{"formula": "Mg2ZnO3", "sg": "Immm", "xc": "HSE06 hybrid DFT", "calculated lowest direct bandgap [eV]": 4.992}
{"formula": "CdSnCl4", "sg": "C2/m", "case": "sheet, 2-layer stack", "xc": "LDA (VWN)", "calculated lowest direct bandgap [eV]": 3.150}
{"formula": "ZrPtGe(110) surface", "sg": "F-43m", "case": "10.8-Å-thick slab", "xc": "HSE06 hybrid DFT", "calculated lowest direct bandgap [eV]": 0.554}
{"formula": "rocksalt BaTe(110) surface", "sg": "Fm-3m", "case": "7.4-Å-thick slab", "xc": "HSE06 hybrid DFT", "calculated lowest direct bandgap [eV]": 1.614}
{"formula": "Zn3SeTe2(11-20) surface", "sg": "P3m1", "case": "6.4-Å-thick slab", "xc": "r2SCAN meta-GGA", "calculated lowest direct bandgap [eV]": 2.268}
{"formula": "CdHgSSe", "sg": "R3m", "xc": "HSEsol", "calculated lowest direct bandgap [eV]": 0.661}
{"formula": "MoSSe", "sg": "P6_3mc", "case": "sheet, 1 monolayer", "xc": "HSE06@PBE", "calculated lowest direct bandgap [eV]": 2.311}
{"formula": "rock-salt NaCl", "sg": "Fm-3m", "xc": "PBE0@PBE", "calculated lowest direct bandgap [eV]": 7.299, "expt.": "band gap 8.5 eV (NaCl structure, approximate value)"}
{"formula": "SrMgO2", "sg": "Pnma", "case": "(001) surface, 5.7 Å film", "xc": "DFT (PBE)", "calculated lowest direct bandgap [eV]": 3.015}
{"formula": "AlTaO4(001) surface", "sg": "C2/m", "case": "12.3-Å-thick slab", "xc": "DFT (PBE)", "calculated lowest direct bandgap [eV]": 4.094}
{"formula": "CdZnSSe", "sg": "R3m", "xc": "DFT (PBEsol)", "calculated lowest direct bandgap [eV]": 0.566, "expt.": "Cd0.5Zn0.5S0.5Se0.5 (wurtzite, P63mc): band gap 2.45 eV (film, 300 K, optical transmission)"}
{"formula": "BaZnPF", "sg": "P4/nmm", "xc": "DFT (PBE)", "calculated lowest direct bandgap [eV]": 0.447}
{"formula": "ScInO3", "sg": "R-3", "xc": "HSEsol", "calculated lowest direct bandgap [eV]": 4.942}
{"formula": "TaNbO5", "sg": "Cm", "case": "(010) surface, 9.6 Å film", "xc": "DFT (PBEsol)", "calculated lowest direct bandgap [eV]": 2.164}
{"formula": "Mg2STe(010) surface", "sg": "Cm", "case": "10.8-Å-thick slab", "xc": "HSE06 hybrid DFT", "calculated lowest direct bandgap [eV]": 3.117}
{"formula": "w-BN", "sg": "P63mc", "xc": "HSEsol", "calculated lowest direct bandgap [eV]": 9.831, "expt.": "BN (hexagonal (h-BN), P63/mmc): smallest direct gap 6.45 eV (film, doped, 300 K, photocurrent excitation spectroscopy)"}
{"formula": "Ge2SiC(11-20) surface", "sg": "P3m1", "case": "8.8-Å-thick slab", "xc": "r2SCAN meta-GGA", "calculated lowest direct bandgap [eV]": 0.236}
{"formula": "AgBiSCl2(100) surface", "sg": "Cmcm", "case": "8.0-Å-thick slab", "xc": "DFT (PBEsol)", "calculated lowest direct bandgap [eV]": 1.575}
{"formula": "PbCdTe2", "sg": "R-3m", "xc": "HSE06 hybrid DFT", "remark": "doubtful: the gap is so narrow that the bands may be crossed or inverted", "calculated lowest direct bandgap [eV]": 1.353}
{"formula": "rock-salt AgCl", "sg": "Fm-3m", "case": "(001) surface, 21.8 Å film", "xc": "r2SCAN meta-GGA", "calculated lowest direct bandgap [eV]": 2.683, "expt.": "bulk AgCl (Fm-3m): smallest direct gap 5.15 eV (single crystal, direct transition at zone centre)"}
{"formula": "CsTlI2", "sg": "P-3m1", "xc": "HSE06@PBE", "calculated lowest direct bandgap [eV]": 3.724}
{"formula": "ZrO2(101) surface", "sg": "P4_2/nmc", "case": "8.8-Å-thick slab", "xc": "HSE06@PBE", "calculated lowest direct bandgap [eV]": 5.882, "expt.": "ZrO2 (tetragonal, P42/nmc): smallest direct gap 5.87 eV (film, nanostructure, 5 nm layers in Al2O3 nanolaminate, Al2O3 absorption subtracted, optical transmission and reflection)"}
{"formula": "ZrTiN2Cl2", "sg": "P2/m", "case": "sheet, 2-layer stack", "xc": "HSEsol", "remark": "doubtful: the step to a band edge, which was taken from another method's bands, may not hold here", "calculated lowest direct bandgap [eV]": 2.575}
{"formula": "MgSn2O3", "sg": "Cmc2_1", "case": "sheet, 2-layer stack", "xc": "revPBE+D3(BJ)", "calculated lowest direct bandgap [eV]": 1.685}
{"formula": "B2NP(11-20) surface", "sg": "R3m", "case": "8.7-Å-thick slab", "xc": "HSE06@PBE", "calculated lowest direct bandgap [eV]": 1.874}
{"formula": "KMgAs(11-20) surface", "sg": "P6_3mc", "case": "4.5-Å-thick slab", "xc": "revTPSS", "calculated lowest direct bandgap [eV]": 1.238}
{"formula": "Mg2AsI", "sg": "R3m", "xc": "DFT (PBE)", "calculated lowest direct bandgap [eV]": 0.786}
{"formula": "HfS2", "sg": "P6_3/mmc", "case": "sheet, 4-layer stack", "xc": "rev-vdW-DF2", "calculated lowest direct bandgap [eV]": 1.017}
{"formula": "HfZrO4(010) surface", "sg": "Pmmn", "case": "5.4-Å-thick slab", "xc": "HSE06@PBE", "calculated lowest direct bandgap [eV]": 4.390}
{"formula": "epsilon-In2S3(0001) surface", "case": "5.9-Å-thick slab", "xc": "HSE06+D3(BJ)", "calculated lowest direct bandgap [eV]": 2.377, "expt.": "bulk In2S3 (β, I41/amd): smallest direct gap 2.03 eV (300 K, optical)"}
{"formula": "MgCd2ZnS4", "sg": "P3m1", "xc": "HSE06 hybrid DFT", "calculated lowest direct bandgap [eV]": 2.686}
{"formula": "Sn2BiSb3Te8", "sg": "Cm", "xc": "HSE06@PBE", "remark": "doubtful: the step to a band edge, which was taken from another method's bands, may not hold here", "calculated lowest direct bandgap [eV]": 0.294}